Formula & Symmetry & System & Functional & Volume [Å³/atom] & measured \\
\hline
MoSi$_{3}$C$_{4}$ & P3m1, trigonal & - & GFN1-xTB (tight binding) & 12.0 & - \\
eta-Sn$_{4}$Au & Ccce, orthorhombic & +1.6% uniaxial strain along [100] & r2SCAN & 25.6 & unstrained Sn4Au (Aea2): volume 24.84 Å³/atom (diffraction) \\
Ni3Al & I4/mmm & - & r2SCAN+rVV10 & 10.9 & - \\
ZnBa$_{2}$O$_{3}$ & Immm, orthorhombic & - & r2SCAN0 & 17.3 & ZnBa2O3 (C2/c): volume 17.36 Å³/atom (diffraction) \\